{"compound": "NaLiIr₂O₄", "space_group": "P2/m, no. 10", "system": "-1.2% equibiaxial strain in (010)", "method": "HSE06@PBE", "calculated smallest valence-to-conduction band gap at the same k-point [eV]": 3.116}
{"compound": "GeTiO₄", "space_group": "P4̄2₁m, no. 113", "method": "rigid-ion Morse (force field)", "average volume per atom [Å3/atom]": 9.9}
{"compound": "SrZn₂N₂", "space_group": "P2/m, no. 10", "system": "uniaxially strained by +0.8% along [100]", "method": "DFT-r2SCAN", "density of states within about 0.2 eV of the Fermi energy [states/eV per atom]": 0.174, "strain energy per atom [meV per atom]": 0.243, "uniaxial stress (tension positive) [GPa]": 0.743}
{"compound": "TiSiC₂", "space_group": "P3m1, no. 156", "method": "DFT-PBEsol", "formation energy per atom [eV/atom]": -0.13}
{"compound": "In₃GaSe₃S", "system": "ultrathin sheet, in-plane ε_xx = ε_yy = -0.75%", "method": "DFT-PBE", "electron effective mass [m0]": 0.19}
{"compound": "MnPd₂Li", "space_group": "Fm3̄m, no. 225", "method": "MACE-MPA-0 (machine-learned potential)", "formation energy per atom [eV/atom]": -0.38}
{"compound": "antifluorite lithium telluride", "space_group": "Fm3̄m, no. 225", "method": "rSCAN", "remark": "without LO-TO splitting", "top zone-centre optical mode [cm-1]": 299}
{"compound": "MgCN2", "space_group": "R-3m", "method": "optB88-vdW", "harmonic average of the effective mass of holes over crystal directions [m0]": 1.286}
{"compound": "TlInTe₅", "space_group": "I4̄, no. 82", "system": "I4̄ ordering, 33% unlike pairs", "method": "PW91", "remark": "doubtful: it includes the strain energy of another functional's geometry", "energy difference ΔE with respect to the I4̄ arrangement having 100% dissimilar-atom pairs [meV per atom]": -0.996}
{"compound": "MgZn5Se3Te3", "space_group": "P3m1", "method": "vdW-DF-cx", "calculated smallest valence-to-conduction band gap at the same k-point [eV]": 0.772}
{"compound": "HfCrFe₂", "space_group": "P4/mmm, no. 123", "system": "uniaxially strained by -3.6% along [001]", "method": "DFT-r2SCAN", "calculated energy gap [eV]": 0.00}
{"compound": "ordered Ta₀.₅Nb₀.₅C", "space_group": "P6̄m2, no. 187", "method": "PET-OMat-S (machine-learned potential)", "isotropic shear modulus μ (Hill approximation) [GPa]": 105.5, "Young's modulus (Voigt–Reuss–Hill average) [GPa]": 280.2, "single-crystal elastic constant C11 [GPa]": 440.6, "single-crystal elastic constant C12 [GPa]": 179.7, "single-crystal elastic constant C13 [GPa]": 151.6, "single-crystal elastic constant C33 [GPa]": 618.9}
{"compound": "Ga₃AlP₂As₂", "space_group": "Cm, no. 8", "method": "LDA+SOC", "calculated energy gap [eV]": 1.08}
{"compound": "ordered Ga₀.₅Al₁.₅O₃", "space_group": "R3̄, no. 148", "system": "R3̄ ordering, 12% unlike pairs", "method": "DFT-PBE", "remark": "doubtful: it includes the strain energy of another functional's geometry", "formation energy per atom [eV/atom]": -2.64}
{"compound": "Sb₂SSeI₂", "system": "ultrathin sheet", "method": "PBEsol+D3(BJ)", "electron affinity χ [eV]": 4.19}
{"compound": "ordered Nb₀.₂₅Ta₀.₇₅Si", "space_group": "Pmmm, no. 47", "method": "DFT (LDA)", "density of states within about 0.2 eV of the Fermi energy [states/eV per atom]": 0.446}
{"compound": "YSc₂N₃", "space_group": "Cmcm, no. 63", "system": "uniaxially strained by -0.75% along [010]", "method": "DFT-HSE06", "calculated energy gap [eV]": 1.55}
{"compound": "Cs2Cu2Br5I", "space_group": "Fmm2", "system": "on the lattice of Cs2Au2Br5I", "method": "DFT-PBE", "mean nearest-neighbour distance [angstrom]": 2.711, "average distance from the Cu site to its first coordination shell [angstrom]": 2.403}
{"compound": "lanthanum yttrium oxide (LaYO₃)", "space_group": "P3m1, no. 156", "system": "uniaxially strained by +1% along [112̄0]", "method": "DFT-PBEsol", "average lateral strain [%]": -0.428}
{"compound": "PbZnS₂", "space_group": "P3m1, no. 156", "method": "rev-vdW-DF2", "electron effective mass [m0]": 0.42}
{"compound": "Ga₃AlAs₃Sb", "space_group": "P3m1, no. 156", "method": "MACE-MPA-0 (machine-learned potential)", "isotropic shear modulus μ (Hill approximation) [GPa]": 27.74, "Young's modulus (Voigt–Reuss–Hill average) [GPa]": 71.57, "single-crystal elastic constant C11 [GPa]": 92.91, "single-crystal elastic constant C12 [GPa]": 41.35, "single-crystal elastic constant C13 [GPa]": 29.68, "single-crystal elastic constant C33 [GPa]": 125.3}
{"compound": "Ba₂ZrSnO₆", "space_group": "P4/mmm, no. 123", "system": "+1% equibiaxial strain in (001)", "method": "DFT-PBEsol", "lowest Γ-point phonon frequency excluding acoustic modes (imaginary reported as negative) [cm-1]": 82.70}
{"compound": "Hf5Nb3", "space_group": "Pm", "system": "at 5 GPa", "method": "WC", "density of states within about 0.2 eV of the Fermi energy [states/eV per atom]": 1.082}
{"compound": "YSc2In2N5", "space_group": "Immm", "system": "+1.6% biaxial strain in the (001) plane", "method": "DFT-PBE", "calculated energy gap [eV]": 0.96}
{"compound": "CsCl-type thallium(I) iodide", "space_group": "Pm3̄m, no. 221", "method": "PET-MAD-S 1.6 (machine-learned potential)", "K_0 [GPa]": 18, "measured": "TlI (Cmcm): bulk modulus = 17.1 GPa"}
{"compound": "PbCdS₂O₆", "space_group": "Pm, no. 6", "system": "-0.75% equibiaxial strain in (001)", "method": "DFT-PBEsol", "maximum distance from O to its first-shell neighbors [angstrom]": 1.552, "out-of-plane strain normal to (001) [%]": 0.586}
{"compound": "ZrTi₂Si₂Ge", "space_group": "Cmmm, no. 65", "method": "DFT (LDA)", "density of states within about 0.2 eV of the Fermi energy [states/eV per atom]": 0.580}
{"compound": "WRuIr₂O₈", "space_group": "Cmmm, no. 65", "system": "+1% equibiaxial strain in (010)", "method": "DFT-PBE", "length of lattice vector a [angstrom]": 6.568, "b [angstrom]": 6.609, "unit cell dimension c [angstrom]": 6.250, "crystal density [g/cm^3]": 9.760, "mean nearest-neighbour distance [angstrom]": 1.975, "shortest center-to-vertex distance in the Ir coordination polyhedron [angstrom]": 2.014}
{"compound": "Bi3SbSe6", "system": "sheet", "method": "DFT-PBE", "valence band maximum below the vacuum level [eV]": 5.53}
{"compound": "zinc blende indium phosphide", "system": "-4.5% equibiaxial strain in (001)", "method": "DFT-PBEsol", "average volume per atom [Å3/atom]": 24.3, "measured": "unstrained InP (F-43m): volume = 25.41 Å³/atom (diffraction)"}
{"compound": "zinc blende scandium nitride", "method": "WC", "shear sound speed (polycrystalline) [km/s]": 3.578, "Θ_D (elastic) [K]": 496.1, "measured": "ScN (Fm-3m): Debye temperature = 721 K"}
{"compound": "Sr₂TiMnO₆", "space_group": "P4/mmm, no. 123", "system": "uniaxially strained by +2% along [100]", "method": "DFT-PBEsol", "remark": "not the ground state; doubtful", "density of states within about 0.2 eV of the Fermi energy [states/eV per atom]": 0.118, "spin polarization around the Fermi energy [%]": 68.49}